Within HSE12, Ag3Mg2Ca (P4/mmm) (remark: without LO-TO splitting) is found to have a highest zone-center phonon frequency of 206 cm-1. PbCaSr2Te4 (P2/m) (+1% uniaxial strain along [001]) was studied in PBEsol (remark: without LO-TO splitting), where its highest zone-center phonon frequency equals 175 cm-1. AlCd3ScO6 (R3m) (at 12 GPa) was studied in HSE06 (remark: without LO-TO splitting), where its highest zone-center phonon frequency equals 782 cm-1. Within AM05, rock-salt TaC (Fm-3m) (remark: without LO-TO splitting) is found to have a highest zone-center phonon frequency of 569 cm-1. Within PET-OMAD-S (machine-learned potential), TiMoCN (P31m) (remark: without LO-TO splitting) is found to have a highest zone-center phonon frequency of 770 cm-1. ZnCaPH (R-3m) was studied in PET-MAD-S 1.6 (machine-learned potential) (remark: without LO-TO splitting), where its highest zone-center phonon frequency equals 1241 cm-1. Within r2SCAN, Mo8Ta (I4/mmm) (+1.5% shear strain between [001] and [100]) (remark: without LO-TO splitting) is found to have a highest zone-center phonon frequency of 280 cm-1. In the lab, unstrained GeO2 (rutile, P42/mnm) shows a highest zone-centre phonon of 870 cm⁻¹ (B2g Raman). rutile GeO2 (+2% uniaxial strain along [110], other dimensions held) was studied in LDA (remark: without LO-TO splitting), where its highest zone-center phonon frequency equals 821 cm-1. Within SevenNet-l3i5 (machine-learned potential), InRu2Y3 (P4/mmm) (+2% biaxial strain in the (110) plane) (remark: without LO-TO splitting) is found to have a highest zone-center phonon frequency of 180 cm-1. TiZnAl (P-6m2) was studied in LDA (remark: without LO-TO splitting), where its highest zone-center phonon frequency equals 385 cm-1. CdBeSeTe (Pmm2) (+1% biaxial strain in the (100) plane) was studied in HISS (remark: without LO-TO splitting), where its highest zone-center phonon frequency equals 471 cm-1. Al2NP (Cm) was studied in PBEsol (remark: without LO-TO splitting), where its highest zone-center phonon frequency equals 637 cm-1. Within LDA, SnGeO2 (P4/nmm) (+2% uniaxial strain along [100]) (remark: without LO-TO splitting) is found to have a highest zone-center phonon frequency of 544 cm-1. Ta2CuSb3 (P-4m2) (on the lattice of CuZr2Sb3) was studied in r2SCAN (remark: without LO-TO splitting), where its highest zone-center phonon frequency equals 154 cm-1. Within PBEsol, ZnHg2BeTe4 (R3m) (+2.4% biaxial strain in the (10-10) plane, other dimensions held) (remark: without LO-TO splitting) is found to have a highest zone-center phonon frequency of 435 cm-1. Within r2SCAN, ZrSi2 (Cmcm) (at 6 GPa) (remark: without LO-TO splitting) is found to have a highest zone-center phonon frequency of 477 cm-1. TaAg2Cu3 (P4mm) (at 4 GPa) was studied in EAM (force field) (remark: doubtful: it relaxed to a cell whose proportions differ from the given one's by over 8%; without LO-TO splitting), where its highest zone-center phonon frequency equals 235 cm-1. Within PBEsol, PbMg3K2P4 (C222) (remark: without LO-TO splitting) is found to have a highest zone-center phonon frequency of 343 cm-1. Zn5Au (P-62m) was studied in PBEsol (remark: without LO-TO splitting), where its highest zone-center phonon frequency equals 205 cm-1. Within PBEsol, Cu2Mg2Ca (I4/mmm) (remark: without LO-TO splitting) is found to have a highest zone-center phonon frequency of 298 cm-1. Within r2SCAN, K2CsSb (Fm-3m) (remark: without LO-TO splitting) is found to have a highest zone-center phonon frequency of 110 cm-1. ZnCoSr2O2Se2 (P3m1) (-1.5% uniaxial strain along [11-20], other dimensions held) was studied in r2SCAN (remark: not the ground state; without LO-TO splitting), where its highest zone-center phonon frequency equals 635 cm-1. Within PBEsol, PtCuWV (Pmmm) (remark: without LO-TO splitting) is found to have a highest zone-center phonon frequency of 243 cm-1. PtS (P42/m) (+1.5% biaxial strain in the (001) plane, other dimensions held) was studied in SevenNet-l3i5 (machine-learned potential) (remark: without LO-TO splitting), where its highest zone-center phonon frequency equals 400 cm-1. Within r2SCAN, Ga3N2As (P3m1) (-1% biaxial strain in the (10-10) plane) (remark: without LO-TO splitting) is found to have a highest zone-center phonon frequency of 661 cm-1. Within PET-MAD-S 1.6 (machine-learned potential), MoAs2 (C2/m) (remark: without LO-TO splitting) is found to have a highest zone-center phonon frequency of 274 cm-1. Within HISS, RhCaN (P4_2/mmc) (remark: without LO-TO splitting) is found to have a highest zone-center phonon frequency of 887 cm-1. In the lab, ScVO4 (I41/a) shows a highest zone-centre phonon of 826.1 cm⁻¹ (powder, Raman). Within PET-OMAD-S+D3(BJ) (machine-learned potential), ScVO4 (Cmcm) (remark: without LO-TO splitting) is found to have a highest zone-center phonon frequency of 928 cm-1. Within PBEsol, GaNi (Cmcm) (on the lattice of NbGa) (remark: without LO-TO splitting) is found to have a highest zone-center phonon frequency of 191 cm-1. Within r2SCAN, MgBa2F6 (P-3m1) (remark: without LO-TO splitting) is found to have a highest zone-center phonon frequency of 454 cm-1. Within PBEsol, CuAgHf2 (P4/mmm) (remark: without LO-TO splitting) is found to have a highest zone-center phonon frequency of 173 cm-1. Within PET-OMat-S (machine-learned potential), Pd2B (Pnnm) (+2% uniaxial strain along [001], other dimensions held) (remark: without LO-TO splitting) is found to have a highest zone-center phonon frequency of 544 cm-1.